Relaxed structures from a DFT study of interstitial P in BeO (P63mc)

They can include metastable forms and reference structures, such as a clean host or a free molecule. Learned potentials proposed many of the starting structures, and made any amorphous part.

A periodic cell (Be52O52P, charge -2, atomic moments summing to 0.7 μB), relaxed in HSE06 with forces of up to 0.13 eV/Å left:
105
Lattice="6.7271 6.991 0 -2.6908 9.3213 0 4.0363 2.3303 8.741" pbc="T T T"
Be -1.269 8.528 0.027
Be 0.063 10.879 0.038
Be 2.682 10.911 0.002
Be 1.42 13.259 0.028
Be 5.218 11.033 0.185
O -0.192 3.367 0.298
P 0.015 6.193 1.617
O 2.845 6.261 1.636
O 5.453 6.291 1.638
O 4.043 8.592 1.647
O 1.502 3.945 1.74
O 4.077 3.939 1.677
O 6.773 8.55 1.713
O -1.291 8.59 1.696
O 1.402 8.639 1.674
O 0.029 10.894 1.685
O 2.634 10.926 1.658
O 3.933 13.285 1.651
Be 6.699 10.218 1.897
O 5.091 10.979 1.854
Be 2.731 3.117 2.184
Be 4.148 5.49 2.154
Be 2.724 7.797 2.178
Be 5.428 7.856 2.159
Be -1.343 10.16 2.199
Be 1.356 10.167 2.212
Be 2.67 12.468 2.186
Be 4.087 14.809 2.18
Be 1.697 5.382 2.306
Be 3.922 10.107 2.27
Be 0.069 8.034 2.369
Be 5.1 12.431 2.367
O 2.689 3.101 3.811
O 4.073 5.479 3.791
O 2.703 7.799 3.843
O 5.388 7.858 3.784
O 2.719 12.456 3.817
O 4.08 14.795 3.808
O 1.426 5.466 3.913
O 8.086 7.804 3.86
O 1.357 10.143 3.861
O 3.992 10.115 3.904
O 6.724 10.175 3.851
O 0.025 7.874 3.95
O 5.339 12.475 3.966
Be 5.444 6.301 4.242
Be 4.033 3.867 4.268
Be 6.747 8.638 4.319
Be 1.342 3.897 4.364
Be 2.739 6.255 4.385
Be 1.378 8.61 4.423
Be 4.045 8.581 4.377
Be 0.006 10.904 4.39
Be 2.688 10.934 4.438
Be 5.389 10.899 4.381
Be 4.022 13.263 4.436
Be 6.744 13.251 4.369
Be 5.371 15.593 4.444
O 3.96 3.823 5.807
O 5.46 6.359 5.781
O 2.752 6.229 6.018
O 1.363 8.593 6.03
O 4.048 8.58 6.015
O 6.772 8.616 5.983
O 9.428 8.566 6.033
O 2.693 10.918 6.039
O 5.401 10.911 6.032
O 8.077 10.915 6.033
O 6.763 13.249 6.033
O 4.065 13.254 6.041
O 5.379 15.579 6.064
Be 4.161 5.419 6.229
Be 5.448 7.8 6.429
Be 2.704 3.146 6.513
Be 2.686 7.779 6.519
Be 4.031 10.177 6.522
Be 8.091 7.798 6.561
Be 6.744 10.138 6.551
Be 1.386 10.162 6.571
Be 5.396 12.467 6.554
Be 8.109 12.465 6.57
Be 6.724 14.806 6.567
Be 6.59 5.438 6.667
Be 2.65 12.746 6.723
O 4.934 4.949 7.421
O 5.476 7.699 8.034
O 2.625 7.797 8.107
O 4.093 10.101 8.143
O 8.141 7.83 8.211
O 6.76 10.111 8.212
O 9.486 10.201 8.173
O 5.427 12.432 8.206
O 8.056 12.477 8.222
O 6.771 14.799 8.213
O 8.11 17.135 8.222
O 6.916 5.454 8.305
O 2.814 12.333 8.317
Be 4.091 8.471 8.395
Be 5.331 6.117 8.591
Be 4.129 4.12 8.657
Be 6.758 8.537 8.709
Be 9.488 8.643 8.728
Be 5.409 10.883 8.735
Be 8.114 10.931 8.735
Be 8.085 15.595 8.732

A periodic cell (Be52O52P, charge -2, atomic moments summing to 0.8 μB), relaxed in DD-RSH-CAM with forces of up to 0.12 eV/Å left:
105
Lattice="6.7271 6.991 0 -2.6908 9.3213 0 4.0363 2.3303 8.741" pbc="T T T"
Be 1.354 13.232 0.009
Be 5.269 11.126 0.264
O -0.013 4.187 0.714
P 0.044 6.068 1.613
O 2.86 6.238 1.646
O 5.447 6.303 1.637
O -1.335 8.647 1.643
O 1.376 8.602 1.636
O 4.023 8.574 1.645
O 6.763 8.651 1.587
O 0.024 10.873 1.642
O 2.561 10.902 1.64
O 3.929 13.315 1.647
O 1.428 13.237 1.657
O 4.894 11.012 1.827
Be 0.215 3.312 2.001
O 1.697 3.856 1.986
Be 5.421 7.879 2.142
Be 4.148 5.47 2.166
Be 2.711 7.758 2.166
Be 1.322 10.118 2.172
Be -1.352 10.197 2.151
Be 2.696 12.454 2.166
Be 4.07 14.823 2.167
Be 2.872 3.055 2.27
Be 0.006 7.994 2.257
Be 3.852 10.085 2.252
Be 1.689 5.336 2.36
Be 5.088 12.419 2.369
O 4.102 5.451 3.822
O 2.711 7.775 3.829
O 5.415 7.825 3.795
O 8.091 7.814 3.819
O 1.357 10.102 3.836
O 6.748 10.166 3.831
O 2.737 12.436 3.825
O 4.078 14.797 3.82
O 2.796 3.054 3.919
O 0.016 7.847 3.878
O 3.989 10.084 3.891
O 1.461 5.454 3.984
O 5.331 12.461 3.98
Be 5.44 6.261 4.313
Be 6.761 8.629 4.316
Be 5.397 10.887 4.348
Be 6.763 13.22 4.346
Be 1.399 3.885 4.36
Be 4.09 3.864 4.352
Be 2.76 6.236 4.407
Be 1.372 8.569 4.373
Be 4.047 8.559 4.352
Be 0.032 10.871 4.399
Be 2.69 10.893 4.379
Be 4.034 13.251 4.425
Be 5.393 15.586 4.382
O 4.068 3.829 5.925
O 5.455 6.261 5.91
O 2.755 6.237 6.012
O 9.441 8.543 6.037
O 1.357 8.578 5.987
O 4.06 8.564 5.978
O 6.787 8.6 5.958
O 2.699 10.901 6
O 5.419 10.899 6.003
O 8.113 10.894 6.045
O 6.766 13.239 6.032
O 5.404 15.568 6.02
O 4.042 13.247 6.05
Be 4.122 5.394 6.41
Be 5.454 7.8 6.433
Be 2.726 3.126 6.538
Be 2.688 7.777 6.512
Be 4.064 10.149 6.479
Be 6.765 10.131 6.545
Be 5.415 12.456 6.541
Be 8.096 7.795 6.553
Be 1.371 10.118 6.554
Be 2.709 12.452 6.568
Be 8.139 12.463 6.576
Be 4.054 14.797 6.575
Be 6.749 14.784 6.553
O 4.352 5.157 7.843
O 5.482 7.813 7.999
O 2.594 7.872 8.075
O 4.073 10.172 8.076
O 6.788 5.474 8.207
O 8.113 7.8 8.198
O 6.76 10.129 8.202
O 9.445 10.12 8.19
O 2.765 12.374 8.2
O 5.413 12.451 8.183
O 8.11 12.481 8.229
O 6.735 14.792 8.198
O 8.091 17.139 8.197
Be 4.063 8.59 8.409
Be 5.224 6.256 8.534
Be 4.115 3.893 8.652
Be 6.749 8.554 8.719
Be 9.448 8.596 8.733
Be 2.745 10.88 8.722
Be 5.401 10.894 8.708
Be 8.111 10.933 8.737
Be 4.06 13.246 8.724
Be 6.729 13.231 8.737
Be 8.062 15.607 8.725

A periodic cell (Be52O52P, charge -3), relaxed in DD-RSH-CAM with forces of up to 0.21 eV/Å left:
105
Lattice="6.7271 6.991 0 -2.6908 9.3213 0 4.0363 2.3303 8.741" pbc="T T T"
Be -1.266 8.547 0.033
Be 0.074 10.882 0.042
Be 2.687 10.91 0.001
Be 1.426 13.251 0.029
Be 4.062 13.267 0.001
Be 5.226 11.046 0.198
O -0.193 3.382 0.294
O 2.839 6.231 1.64
O 5.442 6.286 1.637
O 4.03 8.577 1.645
O 1.548 3.855 1.723
O 4.097 3.929 1.681
P 0.031 6.203 1.667
O 6.756 8.569 1.716
O -1.338 8.661 1.696
O 1.408 8.661 1.663
O 0.041 10.885 1.686
O 2.632 10.925 1.659
O 3.942 13.276 1.657
O 5.072 10.949 1.848
Be 6.709 10.241 1.867
Be 2.761 3.092 2.194
Be 4.133 5.482 2.16
Be 2.695 7.771 2.171
Be 5.424 7.855 2.159
Be -1.357 10.178 2.199
Be 1.358 10.155 2.208
Be 2.688 12.468 2.19
Be 4.096 14.809 2.179
Be 1.61 5.316 2.282
Be 0.022 8.014 2.298
Be 3.914 10.095 2.266
Be 5.149 12.402 2.359
O 2.704 3.089 3.826
O 4.088 5.473 3.803
O 2.698 7.785 3.84
O 5.388 7.855 3.785
O 2.718 12.45 3.825
O 4.082 14.796 3.814
O 1.455 5.43 3.944
O 8.083 7.818 3.866
O 0.018 7.891 3.942
O 1.359 10.139 3.86
O 3.988 10.102 3.898
O 6.728 10.176 3.878
O 5.322 12.459 3.981
Be 5.45 6.301 4.25
Be 4.038 3.862 4.279
Be 6.746 8.644 4.326
Be 6.754 13.245 4.298
Be 1.35 3.891 4.376
Be 2.739 6.237 4.381
Be 1.366 8.601 4.41
Be 4.038 8.573 4.37
Be 0.01 10.898 4.39
Be 2.688 10.922 4.434
Be 5.393 10.897 4.385
Be 4.026 13.256 4.433
Be 5.383 15.597 4.436
O 3.961 3.832 5.814
O 5.462 6.364 5.786
O 2.76 6.231 6.022
O 1.366 8.588 6.024
O 4.05 8.577 5.998
O 6.769 8.615 5.991
O 9.432 8.566 6.037
O 2.69 10.898 6.023
O 5.403 10.913 6.03
O 6.764 13.249 6.027
O 4.06 13.262 6.045
O 8.08 10.909 6.051
O 5.391 15.587 6.061
Be 4.168 5.428 6.241
Be 5.439 7.805 6.445
Be 2.707 3.146 6.519
Be 2.697 7.783 6.527
Be 4.03 10.18 6.514
Be 5.402 12.473 6.545
Be 8.093 7.797 6.564
Be 6.741 10.136 6.556
Be 1.393 10.156 6.568
Be 8.108 12.469 6.564
Be 6.731 14.801 6.558
Be 6.594 5.443 6.672
Be 2.65 12.793 6.743
O 4.935 4.959 7.428
O 5.467 7.713 8.041
O 2.628 7.808 8.106
O 4.09 10.138 8.102
O 8.139 7.828 8.212
O 6.755 10.11 8.214
O 9.482 10.204 8.179
O 5.434 12.44 8.199
O 8.057 12.478 8.221
O 6.78 14.799 8.213
O 8.112 17.138 8.221
O 6.93 5.452 8.292
O 2.82 12.35 8.312
Be 4.077 8.531 8.465
Be 5.333 6.142 8.636
Be 4.121 4.143 8.663
Be 6.747 8.532 8.727
Be 9.487 8.64 8.733
Be 5.401 10.886 8.735
Be 8.106 10.931 8.739

A periodic cell (Be52O52P, charge -2, atomic moments summing to 0.7 μB), relaxed in DD-RSH-CAM with forces of up to 0.14 eV/Å left:
105
Lattice="6.7271 6.991 0 -2.6908 9.3213 0 4.0363 2.3303 8.741" pbc="T T T"
Be -1.27 8.538 0.019
Be 0.066 10.881 0.042
Be 2.685 10.908 0.002
Be 1.415 13.253 0.027
Be 5.229 11.026 0.187
O -0.182 3.364 0.308
P 0.006 6.189 1.615
O 2.844 6.257 1.636
O 5.45 6.287 1.635
O 4.044 8.591 1.644
O 4.081 3.936 1.679
O 6.773 8.546 1.721
O -1.288 8.587 1.697
O 1.404 8.646 1.676
O 0.03 10.897 1.688
O 2.635 10.924 1.659
O 3.938 13.279 1.654
O 1.505 3.945 1.756
O 5.092 10.971 1.85
Be 6.709 10.208 1.885
Be 2.73 3.119 2.192
Be 4.146 5.489 2.157
Be 2.726 7.8 2.177
Be 5.431 7.854 2.162
Be -1.343 10.158 2.202
Be 1.358 10.17 2.213
Be 2.672 12.468 2.188
Be 4.085 14.807 2.182
Be 1.701 5.376 2.314
Be 3.926 10.108 2.268
Be 0.075 8.037 2.368
Be 5.101 12.415 2.372
O 2.689 3.101 3.819
O 4.076 5.479 3.795
O 2.703 7.798 3.84
O 5.388 7.857 3.785
O 2.717 12.453 3.821
O 4.08 14.796 3.811
O 1.426 5.468 3.914
O 8.086 7.807 3.861
O 1.357 10.142 3.86
O 3.993 10.111 3.899
O 6.722 10.177 3.868
O 0.024 7.877 3.951
O 5.334 12.472 3.974
Be 5.446 6.303 4.247
Be 4.033 3.863 4.272
Be 6.747 8.642 4.321
Be 1.34 3.898 4.365
Be 2.738 6.255 4.383
Be 1.377 8.611 4.423
Be 4.044 8.581 4.373
Be 0.006 10.904 4.388
Be 2.69 10.928 4.438
Be 5.389 10.898 4.388
Be 4.021 13.26 4.437
Be 6.741 13.252 4.375
Be 5.373 15.597 4.444
O 3.959 3.827 5.805
O 5.461 6.359 5.781
O 2.75 6.229 6.011
O 1.361 8.588 6.029
O 4.049 8.577 6.006
O 6.77 8.617 5.984
O 9.429 8.567 6.032
O 2.693 10.902 6.033
O 5.397 10.912 6.036
O 8.076 10.917 6.036
O 6.759 13.249 6.038
O 4.059 13.259 6.044
O 5.387 15.584 6.062
Be 4.161 5.42 6.223
Be 5.447 7.801 6.426
Be 2.703 3.147 6.509
Be 2.688 7.778 6.518
Be 6.742 10.139 6.548
Be 4.029 10.175 6.519
Be 8.093 7.8 6.558
Be 1.389 10.16 6.566
Be 5.392 12.467 6.556
Be 8.108 12.465 6.569
Be 6.725 14.806 6.568
Be 6.599 5.442 6.659
Be 2.646 12.778 6.732
O 4.92 4.955 7.415
O 5.472 7.7 8.03
O 2.627 7.794 8.103
O 4.091 10.108 8.136
O 8.139 7.828 8.21
O 6.756 10.11 8.212
O 9.483 10.202 8.174
O 5.428 12.434 8.209
O 8.059 12.476 8.221
O 6.77 14.797 8.216
O 8.112 17.133 8.22
O 6.91 5.454 8.299
O 2.816 12.342 8.317
Be 4.09 8.48 8.391
Be 5.323 6.115 8.569
Be 4.123 4.125 8.653
Be 6.761 8.536 8.706
Be 9.489 8.64 8.726
Be 5.409 10.885 8.731
Be 8.112 10.93 8.734
Be 8.084 15.593 8.728

A periodic cell (Be52O52P, charge -2, net moment 1 μB), relaxed in r2SCAN with forces of up to 0.19 eV/Å left:
105
Lattice="6.7271 6.991 0 -2.6908 9.3213 0 4.0363 2.3303 8.741" pbc="T T T"
Be 1.356 13.232 0.011
Be 5.263 11.11 0.255
O -0.013 4.185 0.713
P 0.047 6.09 1.619
O 2.865 6.242 1.64
O 5.449 6.308 1.64
O 1.379 8.602 1.637
O 4.021 8.573 1.643
O -1.339 8.651 1.645
O 6.754 8.66 1.592
O 0.019 10.873 1.64
O 2.559 10.9 1.64
O 3.936 13.318 1.645
O 1.435 13.237 1.654
O 4.901 11.007 1.834
Be 0.203 3.316 2.018
O 1.7 3.859 1.975
Be 5.416 7.883 2.142
Be 4.151 5.469 2.163
Be 2.709 7.757 2.163
Be 1.318 10.117 2.175
Be -1.358 10.201 2.152
Be 2.705 12.449 2.163
Be 4.074 14.823 2.167
Be 2.878 3.053 2.264
Be 0.005 7.997 2.262
Be 3.851 10.078 2.258
Be 1.69 5.343 2.35
Be 5.1 12.422 2.367
O 4.102 5.452 3.817
O 2.71 7.774 3.825
O 5.412 7.827 3.792
O 8.088 7.813 3.816
O 1.358 10.104 3.835
O 6.745 10.172 3.814
O 2.741 12.436 3.82
O 4.081 14.793 3.817
O 2.795 3.051 3.916
O 0.016 7.847 3.888
O 3.99 10.083 3.9
O 1.46 5.453 3.979
O 5.336 12.462 3.981
Be 4.091 3.867 4.345
Be 5.441 6.261 4.305
Be 6.759 8.632 4.309
Be 5.394 10.888 4.344
Be 6.767 13.22 4.337
Be 1.403 3.884 4.352
Be 2.76 6.236 4.402
Be 1.375 8.569 4.376
Be 4.045 8.555 4.356
Be 0.029 10.867 4.398
Be 2.69 10.896 4.382
Be 4.035 13.252 4.424
Be 5.391 15.586 4.385
O 4.069 3.83 5.922
O 5.454 6.26 5.904
O 2.754 6.24 6.011
O 9.44 8.54 6.036
O 1.359 8.579 5.994
O 4.058 8.563 5.984
O 6.788 8.601 5.953
O 2.699 10.9 6.005
O 5.42 10.897 6.003
O 8.112 10.894 6.037
O 6.768 13.238 6.03
O 5.4 15.569 6.025
O 4.041 13.245 6.05
Be 4.115 5.401 6.406
Be 5.453 7.799 6.433
Be 2.725 3.126 6.534
Be 2.69 7.776 6.518
Be 4.065 10.147 6.485
Be 6.765 10.131 6.542
Be 5.416 12.456 6.537
Be 8.094 7.796 6.556
Be 1.371 10.118 6.559
Be 2.706 12.452 6.569
Be 8.139 12.462 6.573
Be 4.049 14.797 6.575
Be 6.749 14.783 6.554
O 4.332 5.166 7.848
O 5.491 7.808 8.001
O 2.594 7.867 8.083
O 4.073 10.168 8.086
O 6.785 5.472 8.211
O 8.115 7.798 8.198
O 6.758 10.128 8.198
O 9.442 10.12 8.186
O 2.759 12.377 8.201
O 5.41 12.45 8.179
O 8.112 12.477 8.226
O 6.736 14.791 8.197
O 8.091 17.141 8.198
Be 4.069 8.58 8.421
Be 5.247 6.251 8.554
Be 4.104 3.897 8.66
Be 6.748 8.553 8.721
Be 9.447 8.596 8.734
Be 2.746 10.877 8.728
Be 5.399 10.892 8.711
Be 8.109 10.93 8.735
Be 4.057 13.243 8.724
Be 6.728 13.23 8.737
Be 8.065 15.607 8.731
